Computed values

L21-Ni2TiAl by PBE => compression modulus 165 GPa
tetragonal sodium manganese(III) oxide (NaMnO2) in I41/amd by r2SCAN+U => energy by which FM order is favored over the best competing order -45 meV per magnetic atom
orthorhombic Tl2CuMnCl6 in Cmcm by r2SCAN+U => highest magnetic moment on any atom 4.33 μB, net magnetization 0.20 T, Fermi-level spin polarization magnitude 100 %, energy by which FM order is favored over the best competing order 25 meV per magnetic atom
orthorhombic Cs2NiP2 in Cmcm by r2SCAN => volume 30.1 Å³ per atom
hexagonal Ba3CaMn3O9 in P-6m2 by PBE+U => volume 14.4 Å³ per atom
rhombohedral Lu3YO6 in R3 by HSE06 => computed energy band gap 5.96 eV
orthorhombic Sr3Bi2Te3 in Pmn21 by r2SCAN+rVV10 => formation energy -1.48 eV per atom
Zn2(BO3)(OH) in P21 by r2SCAN => density 3.62 g/cc, formation energy ΔEcp relative to the most competing phases 12 meV per atom, cohesive energy of the solid 4.69 eV per atom
triclinic LuCr2O7 in P1 by r2SCAN+U => density 3.34 g/cc, density of states at the Fermi level 0.07 per eV per atom
cubic IrSbTe in P213 by HSE06 => computed minimum direct band gap 1.60 eV
orthorhombic Cs3Pd2O4 in Cmcm by r2SCAN+rVV10 (remark: the magnetic order is undecided) => highest magnetic moment on any atom 0.22 μB, net magnetization 0.06 T, Fermi-level spin polarization magnitude 99 %, energy by which FM order is favored over the best competing order 2 meV per magnetic atom
hexagonal Hf2Zr2Al3 in P6/mmm by PBE => volume 19.6 Å³ per atom
tetragonal strontium magnesium tungstate by HSE06 => computed minimum direct band gap 4.50 eV, bandgap calculated with spin–orbit coupling (SOC) 4.46 eV [measured: optical gap 3.6 eV (at room temperature, from the onset of optical absorption)]
orthorhombic sodium bisulfide (NaHS) in Imm2 by r2SCAN => formation energy -0.79 eV per atom [measured: NaHS (R-3m): formation enthalpy -56.76 kcal/mol]
orthorhombic Lu3H2O3F in Imm2 by r2SCAN+rVV10 => density 9.47 g/cc, formation energy ΔEcp relative to the most competing phases 22 meV per atom, cohesive energy of the solid 6.15 eV per atom
tetragonal Ba4Sb2O in I4mm, start: r²SCAN by GW (G0W0 from r2SCAN) => computed energy band gap 1.53 eV